Simulation summary

crystal; symmetry; case; functional; remark; result; lab value
Ba1 Se4 Ti1 Zn1; P4/nbm, No. 125; -; DFT-r2SCAN; without LO-TO splitting; highest zone-center phonon frequency 352 cm⁻¹; -
In2S3; R-3c; +0.5% biaxial strain in the (10-10) plane; DFT-PBEsol; -; volume 22.1 Å³ per atom; unstrained In2S3 (R-3c): volume = 21.83 Å³/atom (diffraction)
Ge2 La3 Si1 Zn3; R32, No. 155; -; DFT-HSE06; -; calculated band gap 0.00 eV; -
ZnPb2HgS4; P-42m; -; DFT-PBEsol; doubtful: the cell is unstable against strain in DFT; "elastic constant C11 53.13 GPa; elastic constant C12 44.70 GPa; elastic constant C13 47.80 GPa; elastic constant C33 72.13 GPa; elastic constant C44 -33.96 GPa"; -
Pt1 Ti1 Zn1; Cmcm, No. 63; -; SevenNet-l3i5 (machine-learned potential); -; "shear modulus (Hill average) 37.54 GPa; Young's modulus (Hill average) 103.3 GPa; Poisson's ratio (Hill average) 0.376; longitudinal speed of sound in a polycrystal 4.167 km/s; transverse speed of sound in a polycrystal 1.860 km/s; elastic Debye temperature 249.4 K"; -
Ge4 Ti1 V1; F222, No. 22; -; DFT-r2SCAN; -; "electron-phonon coupling constant λ 0.365; electrons' mean free path at 300 K 7.973 nm"; -
ordered Ti0.75Zr0.25; P-6m2, No. 187; -; DFT-PBEsol; doubtful; resistivity at 300 K 88.9 μΩ cm; -
Ba2 Cu2 Hf1 Se5; C2/m, No. 12; -; DFT-PBEsol; -; formation energy -1.30 eV per atom; -